Calculated properties

1. TiSiC2 (space group P3m1), P3m1 chemical order, 25% hetero-pairs: MACE-MPA-0 (machine-learned potential) volume 12 A^3/atom
2. simple cubic arsenic: revPBE volume 21 A^3/atom [experiment: As (R-3m): volume 21.33 Å³/atom (78 K, diffraction)]
3. beta-LiAl (space group Fd-3m), -0.75% biaxial strain in the (001) plane: LDA calculated bandgap 0.0 eV [experiment: unstrained LiAl (NaTl type, Fd-3m): band gap 0 eV (metallic, no gap)]
4. Ta3Ti2C5 (space group I4/mmm): PET-MAD-S 1.6 (machine-learned potential) bulk modulus B_0 248 GPa
5. GaAl3P4 (space group Cc): GGA-PBEsol volume 20 A^3/atom
6. InSc3O6 (space group Cm): GGA-PBEsol calculated direct band gap 3.492 eV
7. Ge4SSeTe2 (space group Pm), biaxial ε_∥ = -1.6%, (001) plane: optB88-vdW volume 27 A^3/atom
8. Ga5AlP4As2 (space group P3m1), -0.8% uniaxial strain along [11-20]: HSE06@PBE calculated bandgap 1.0 eV